Computed values

GeHfIrMn (space group F-43m, No. 216)
functional: HISS
c44: 138.7 GPa
Poisson's ratio from the Hill-averaged bulk and shear moduli: 0.266
longitudinal sound velocity v_l (polycrystalline): 5.287 km/s
transverse wave speed c_T in a polycrystalline solid: 2.987 km/s
Debye temperature derived from elastic moduli: 405.4 K

Ba3CaAg4Se2Te2F4 (space group I4mm)
functional: r2SCAN0
calculated electronic band gap: 2.9 eV

MoPt2-type VPt2 (space group Immm)
functional: PET-OMat-S (machine-learned potential)
bulk modulus: 233 GPa

wurtzite-stannite Cu₂S₄SiZn, -0.75% uniaxial strain along [001]
functional: MACE-MPA-0 (machine-learned potential)
ΔE vs. the undeformed cell: 0.394 meV/atom
uniaxial tensile stress (negative in compression): -0.913 GPa

Ca₆FNSi₂ (space group Fm-3m, No. 225)
functional: PET-MAD-S 1.6 (machine-learned potential)
frequency of the lowest Γ-point optical mode (negative values denote imaginary frequencies): -70.65 cm-1

C2H7N3Se2 (space group P-1)
functional: rVV10
frequency of the lowest Γ-point optical mode (negative values denote imaginary frequencies): 35.50 cm-1

ZrSe3 (space group P21/m)
functional: LDA
calculated lowest direct bandgap: 0.592 eV

Pb₄Se₃SnTe₂ (space group R3m, No. 160), +0.75% biaxial strain in the (11-20) plane
functional: r2SCAN
unit cell dimension c: 54.88 Å
density ρ: 7.594 g cm⁻³
mean distance to the closest neighbouring atom: 3.015 Å

cubic O₆Pb₂ScTa (space group Fm-3m, No. 225)
functional: B1WC
remark: doubtful: the step to a band edge, which was taken from another method's bands, may not hold here
calculated electronic band gap: 3.9 eV

Au₄Cu₃Fe (space group Pmmm, No. 47)
functional: r2SCAN
net magnetization: 0.4 μB per atom

cubic LaAlO3 (space group Pm-3m), -2% biaxial strain in the (001) plane
functional: PBEsol
V/N: 10 Å³/atom
experiment: unstrained LaAlO3 (Pm-3m): volume 11.11 Å³/atom (diffraction)

AlF₃Nb (space group Pm-3m, No. 221)
functional: PBEsol
enthalpy of formation: -1.5 eV per atom

HgS₅Sn₄ (space group R-3m, No. 166)
functional: r2SCAN
V/N: 24 Å³/atom

SrTiH4 (space group R-3m)
functional: HSE06
c33: 184.8 GPa
c44: 53.72 GPa
Poisson's ratio from the Hill-averaged bulk and shear moduli: 0.250
longitudinal sound velocity v_l (polycrystalline): 6.008 km/s
transverse wave speed c_T in a polycrystalline solid: 3.469 km/s
Debye temperature derived from elastic moduli: 522.7 K

BeHg₄Se₂Te₃ (space group R3m, No. 160)
functional: MACE-MPA-0 (machine-learned potential)
remark: without LO-TO splitting
highest optical phonon frequency at Γ: 442 cm-1

CoGe₄Pd₃Sr₂ (space group P-4m2, No. 115)
functional: PBEsol
net magnetization: 0.1 μB per atom

Ag₂AlCl₆Na (space group R3, No. 146), at 6 GPa
functional: PBEsol
c13: 47.11 GPa
c33: 59.05 GPa
c44: 20.08 GPa
Poisson's ratio from the Hill-averaged bulk and shear moduli: 0.385
longitudinal sound velocity v_l (polycrystalline): 4.394 km/s
transverse wave speed c_T in a polycrystalline solid: 1.899 km/s

FLaS (space group P6₃/mmc, No. 194)
functional: HSE06
calculated lowest direct bandgap: 2.844 eV
experiment: FLaS (tetragonal, PbFCl type, P4/nmm): optical gap 3.0 eV (diffuse reflectance)

Zr6NiBi2 (space group P-62m)
functional: r2SCAN
V/N: 22 Å³/atom

Sc3In3HfSe8 (space group R-3m)
functional: BEEF-vdW
enthalpy of formation: -1.2 eV per atom

As₂CsMg₃PZn (space group Pmm2, No. 25), -1.5% biaxial strain in the (010) plane
functional: LDA
CBM effective mass: 0.25 m0

RbSe₂Yb (space group R-3m, No. 166), +1% biaxial strain in the (0001) plane, other dimensions held
functional: OFR2
remark: 4f levels left out
ΔE vs. the undeformed cell: 1.781 meV/atom
average in-plane normal stress (+ tensile, − compressive): 1.017 GPa

ordered Cd₀.₂₅Hg₀.₇₅S (space group P-43m, No. 215)
functional: r2SCAN
Poisson's ratio from the Hill-averaged bulk and shear moduli: 0.382
longitudinal sound velocity v_l (polycrystalline): 3.425 km/s
transverse wave speed c_T in a polycrystalline solid: 1.498 km/s
Debye temperature derived from elastic moduli: 170.2 K

AlBa₄Mg₃ (space group P4/mmm, No. 123)
functional: HSE06
calculated electronic band gap: 0.0 eV

Al₆TiW (space group C2/m, No. 12)
functional: vdW-DF-C09
remark: doubtful: it includes the strain energy of another functional's geometry
enthalpy of formation: -0.3 eV per atom

CdI₃ (space group C2, No. 5), +1.6% biaxial strain in the (100) plane
functional: r2SCAN
orientationally averaged effective hole mass (harmonic average): 1.596 m0
median energy of optical excitations: 5.337 eV
ΔE vs. the undeformed cell: 0.539 meV/atom
average in-plane normal stress (+ tensile, − compressive): 0.192 GPa

CrInPt₂ (space group P4/mmm, No. 123)
functional: r2SCAN
lattice constant a: 4.123 Å
unit cell dimension c: 3.825 Å
density ρ: 14.22 g cm⁻³
mean distance to the closest neighbouring atom: 2.812 Å
shortest Cr nearest-neighbour distance: 2.812 Å
first-shell Cr bond distance (max.): 2.916 Å

AuF₆KNaRb (space group F-43m, No. 216)
functional: r2SCAN
V/N: 16 Å³/atom

Np (space group Im-3m, No. 229)
functional: r2SCAN
V/N: 17 Å³/atom
experiment: Np (Pnma): volume 19.22 Å³/atom (diffraction)

GeS₁₀Sb₆ (space group R-3m, No. 166), at 0.5 GPa
functional: HSE06
calculated lowest direct bandgap: 0.726 eV

SrSbAsO6 (space group P312), +4.5% shear strain between [1-100] and [0001]
functional: LDA
calculated electronic band gap: 3.1 eV

LuP₂Sc (space group R-3m, No. 166)
functional: r2SCAN
enthalpy of formation: -1.7 eV per atom